DFT results

PBEsol gives Na2PdH6 (Fm-3m) a volume per atom of 11 Å3/atom.
HSE06 gives Ti₂CoAl₃ (R3̄m) (at 8 gigapascals) an average DOS within approximately ±0.2 eV of the Fermi level of 0.502 states/eV per atom.
PBEsol predicts that In2Au2Pd (P-3m1) (remark: doubtful: the cell is unstable against strain in DFT) has a single-crystal elastic constant C11 of 117.2 GPa, a single-crystal elastic constant C12 of 129.3 GPa, a single-crystal elastic constant C13 of 73.86 GPa, a single-crystal elastic constant C33 of 166.2 GPa and a single-crystal elastic constant C44 of 21.97 GPa.
r2SCAN predicts that Y₃InS₆ (R3) has a volume per atom of 25 Å3/atom.
r2SCAN predicts that MgY₃GaSi (I4/mmm) has a formation energy from the elements of -0.4 eV/atom.
HSE06 predicts that Ba₂AgAuO₄ (C2/m) has a bulk modulus B of 78 GPa.
r2SCAN gives Pd₂NiSn (Fm3̄m) a formation energy from the elements of -0.3 eV/atom.
r2SCAN gives SrMgZnIn₂ (I4̄m2) an average DOS within approximately ±0.2 eV of the Fermi level of 0.425 states/eV per atom, a Drude ħω_p (rms average over x, y and z) of 5.305 eV, an ab-plane unscreened plasma frequency of 5.083 eV, an intraband plasma energy for polarisation parallel to the c axis of 5.722 eV, a direction-averaged ρλ of 14.73 10⁻¹⁶ Ω m² and a ρλ figure of merit for basal-plane transport of 15.64 10⁻¹⁶ Ω m².
r2SCAN+SOC predicts that ordered In₀.₂₅Al₀.₇₅Sb₀.₂₅As₀.₇₅ (P3m1) (under biaxial strain of +1.5% in the (101̄0) plane) has a volume per atom of 26 Å3/atom.
r2SCAN gives ordered Hg₀.₂₅Zn₀.₇₅S₀.₅Te₀.₅ (R3m) a lowest optical-branch frequency at the BZ center (negative for an imaginary mode) of 18.81 cm⁻¹.
PBEsol gives Cd2VO4 (C2/m) a formation energy from the elements of -1.5 eV/atom.
PBEsol predicts that Zr2InC (R3m) (remark: without LO-TO splitting) has a maximum zone-center phonon frequency (no LO-TO splitting) of 585 cm⁻¹.
r2SCAN+rVV10 predicts that V₃Fe (Pm3̄n) has an average DOS within approximately ±0.2 eV of the Fermi level of 0.752 states/eV per atom.
AM05 gives ordered GaP₀.₂As₀.₆Sb₀.₂ (R3m) (under uniaxial strain of +0.75% in the [112̄0] direction) an E(ε) − E(0) of 0.371 meV/atom and a tension-positive uniaxial stress of 0.681 GPa.
PET-MAD-S 1.6+D3(BJ) (machine-learned potential) predicts that tetragonal zirconium(IV) oxide (under uniaxial strain of -1% in the [001] direction) has an E(ε) − E(0) of 1.032 meV/atom and a tension-positive uniaxial stress of -3.016 GPa.
LDA gives molybdenum dinitride (P6₃/mmc) (at 7.5 gigapascals) a calculated minimum direct band gap of 1.308 eV.
MACE-MPA-0 (machine-learned potential) gives Ge₇C (Pm) a θD from elastic constants of 310.8 K.
TASK gives YScGaN₃ (P3m1) (+1.5% uniaxial deformation along [11̄00], cell otherwise fixed) a calculated energy band gap of 1.7 eV.
PET-OMAD-S (machine-learned potential) predicts that L10 TaIr has a volume per atom of 16 Å3/atom. Experiment gives TaIr (Pmma) a volume of 15.47 Å³/atom (diffraction).
MS-B86bl predicts that ordered Zr₂PSe₁.₅S₀.₅ (Pm) (-2.25% uniaxial deformation along [100], cell otherwise fixed) (remark: doubtful) has an average DOS within approximately ±0.2 eV of the Fermi level of 0.324 states/eV per atom.
HSE06 predicts that Mg6ZnO7 (I4/mmm) (+0.8% biaxial strain in the (110) plane) has a calculated energy band gap of 4.6 eV.
HSE06 gives MgCdZn2S4 (P-42m) (-2% biaxial strain in the (001) plane) a calculated energy band gap of 3.1 eV.
HSE06 gives K₂HgBr₃Cl (Cm) (remark: doubtful: it includes the strain energy of another functional's geometry) an E_mix (ref. K₂HgCl₄ and K₂HgBr₄, both C2/m) of 3.206 meV/atom.
PBEsol predicts that CsNaHgSe₂ (I4̄m2) (in the unit cell of CsNaHgTe₂) (remark: without LO-TO splitting) has a maximum zone-center phonon frequency (no LO-TO splitting) of 203 cm⁻¹.
HSE06 gives ZrMgSi (P6̄m2) (in the unit cell of ZrZnSi) a calculated energy band gap of 0.0 eV.
SevenNet-l3i5 (machine-learned potential) predicts that Li₅PS (P4/mmm) has a formation energy from the elements of -0.9 eV/atom.
r2SCAN predicts that manganese disilicide (P4/mmm) has a net magnetic moment μ of 0.3 μ_B/atom.
WC predicts that Ag2SnGeAs2 (P1) (on the lattice of Au2SnGeAs2) has an average DOS within approximately ±0.2 eV of the Fermi level of 0.177 states/eV per atom.
EAM (force field) predicts that Ta₂W₂Mo (C2/m) has an arithmetic mean of the Voigt and Reuss shear moduli of 109.1 GPa, a VRH-averaged elastic modulus E of 285.5 GPa, a Poisson's ratio (Voigt–Reuss–Hill average) of 0.308, a vL (polycrystal) of 4.877 km/s, a shear sound speed (polycrystalline) of 2.568 km/s and a θD from elastic constants of 335.3 K.
HSE06 gives CaLaNiCu (Amm2) (-4.5% uniaxial strain along [001]) a calculated energy band gap of 0.0 eV.
HSE06 gives rubidium ozonide (P2₁) (remark: doubtful: it relaxed to a cell whose proportions differ from the given one's by over 8%) a lowest optical-branch frequency at the BZ center (negative for an imaginary mode) of -424.1 cm⁻¹.
r2SCAN gives YNiBi (P6₃/mmc) a formation energy from the elements of -0.6 eV/atom.